## Hg5S4Se (space group Imm2), on the lattice of Cd5S4Se
DFT-r2SCAN results
theoretical energy gap: 0.00 eV

## rock-salt SnSb (space group Fm-3m), +2% uniaxial strain along [111]
DFT-PBE results
theoretical energy gap: 0.00 eV
expt.: unstrained SnSb (alloy, R-3m): band gap 0 eV (metallic, no gap)